DFT results

According to HSE06, GaAl4Sb5 (Imm2, orthorhombic) has a frequency of the highest optical mode at Γ calculated with the HSE06 hybrid functional, neglecting LO–TO splitting of 327 cm⁻¹, a maximum IR mode intensity calculated with HSE06 of 615 km/mol per formula unit, a volume-normalized sum of all IR mode intensities calculated with HSE06 of 7.07 km/mol per Å³, a HSE06 IR intensity ratio I_max/ΣI of 30 % and a frequency ω of the mode with the highest IR intensity at the HSE06 level of 317 cm⁻¹.
At the r²SCAN level, Ag5InSn (P21/m, monoclinic) shows a density of 9.72 g cm⁻³, a formation energy with respect to competing phases of 24 meV atom⁻¹, an E_coh of 2.87 eV/atom and a total DOS at the Fermi energy of 0.27 per eV per atom.
At the r²SCAN+U level, Ti3VO8 (C222, orthorhombic) (remark: the magnetic order is undecided) shows a largest site-resolved magnetic moment of 0.78 Bohr magnetons, a saturation magnetic polarisation J_s of 0.08 T and an energy advantage of parallel spin alignment over the best alternative arrangement of 0.0 meV per magnetic atom.
At the r²SCAN+rVV10 level, a (111) slab of LiBi4Nb3O14 (C2/c, monoclinic) (remark: perhaps lowered by a distortion) shows a surface energy σ of 0.99 J/m2.
As measured, ThTi2O6 (brannerite (monoclinic), C2/m) has a highest zone-centre phonon of 765 cm⁻¹ (ceramic, Raman spectroscopy). At the HSE06 level, ThTi2O6 (C2/c) (remark: without LO-TO splitting) shows a highest Γ-point phonon frequency of 746 cm⁻¹.
At the PBEsol level, Ca3Ag4 (R-3, rhombohedral) shows a magnetic moment of 0.00 μB per atom.
At the r²SCAN level, a (0001) slab of MnCoGe (P63mc, hexagonal) shows a surface energy σ of 1.32 J/m2.
Experimentally, TbS (Fm-3m) has a volume of 20.98 Å³/atom (diffraction). According to PBEsol, TbS (Pm-3m) has a volume of 19.0 Å³ per atom.
At the r²SCAN+rVV10 level, HfSBr (R3m, rhombohedral) shows a volume of 23.2 Å³ per atom.
At the r²SCAN level, a (211) slab of ScRhSi2 (Pnma, orthorhombic) shows a work function Φ of 4.24 eV.
According to phonons alone in r²SCAN, at 300 K, Nb2BN (Cmcm, orthorhombic) has an electron mean free path at 300 K of 8.0 nm and a phonon-limited electrical resistivity at 300 K of 24.38 μΩ·cm.
According to Boltzmann transport at a constant relaxation time (r²SCAN's bands fitted to HSE06's, with spin-orbit coupling), CdGa4Sb4S (R3m, rhombohedral) (temperature: 900, bands: hse06) has a thermopower of the undoped material at 900 K of -163 uV/K.
At the G₀W₀@r²SCAN level, Hf8C5 (R-3m) shows a G0W0 electron lifetime at 2 eV of 6.0 fs, an electron IMFP at 2 eV (G0W0) of 1.7 nm, an electron IMFP at 5 eV (G0W0) of 0.7 nm, a quasihole lifetime at 2 eV from one-shot GW of 7.3 fs and a G0W0 hole inelastic mean free path at 2 eV of 1.5 nm.
According to r²SCAN, Mg2GeO4 (Fd-3m) has a Debye velocity v_D of 5.52 km/s, a longitudinal sound velocity along the fastest direction of 8.87 km/s, a minimum acoustic velocity v_min over all propagation directions of 4.48 km/s, a polycrystalline acoustic impedance of 37.6 MRayl and a Cahill's glass limit of the phonon thermal conductivity at 300 K of 1.57 W/(m·K).
According to r²SCAN with the gap of HSE06, with independent particles, ilmenite-type silver antimonate has a largest principal value of the long-wavelength refractive index n_∞ of 1.99 and a Wemple–DiDomenico oscillator energy of 7.5 eV.
At the Boltzmann equation in r²SCAN+rVV10 level, Pb2Bi2Te4S (P-3m1, trigonal) shows a fraction of the phonon thermal conductivity carried by interband tunneling at 300 K (r2SCAN BTE) of 19.00 %, a mean relative phonon linewidth at 300 K (BTE, r2SCAN) of 4.80 % and an average κ_L at 300 K (BTE, r2SCAN) of 0.90 W/(m·K).
At the HSE06+D3 level, Bi3Te2Se (P-3m1, trigonal) (temperature: 300) shows a fraction of the scattering of heat-carrying phonons arising from four-phonon (4ph) processes in an HSE06 Boltzmann transport calculation at 300 K of 10.9 % and a κ-weighted median phonon MFP (HSE06, BTE, 300 K) of 15.7 nm.
At the HSE06 level, LiPr4IrO8 (Cmmm, orthorhombic) (remark: 4f levels left out) shows a calculated lowest direct bandgap of 1.65 eV.
Experimentally, Cd0.8Zn0.2Te (alloy, F-43m) has an optical gap of 1.57 eV (300 K, transmission cut-on energy, optical transmission). At the HSE06 level, Cd4ZnTe5 (I-4, tetragonal) shows a calculated lowest direct bandgap of 1.61 eV, a density of 5.64 g cm⁻³ and a formation energy with respect to competing phases of 4 meV atom⁻¹.
At the r²SCAN level, Co2Ru (Fd-3m, cubic) shows a shear modulus of elasticity of 103 GPa and an elastic modulus of 270 GPa.
According to r²SCAN, from the optical spectrum, CaYCu3 (Cmcm, orthorhombic) (wavelength: 633, thickness: 10) has a Drude plasma frequency of 4.28 eV.
At the r²SCAN level, AlS (aluminum monosulfide) (R3m, rhombohedral) shows a volume of 22.7 Å³ per atom.
According to r²SCAN+U, Tl6TeO6 (R-3) has a maximum zone-center phonon frequency without the nonanalytic correction of 634 cm⁻¹, a strongest IR peak intensity normalized to the sum of all IR intensities of 34 %, an IR intensity of the strongest mode of 3326 km/mol per formula unit, a total IR intensity per unit volume of 38.98 km/mol per Å³ and a frequency ω of the phonon with the highest infrared intensity of 352 cm⁻¹.
At the rev-vdW-DF2 level, GeSb3Te6 (R3, rhombohedral) shows a ΔE_f of 0.03 eV/atom.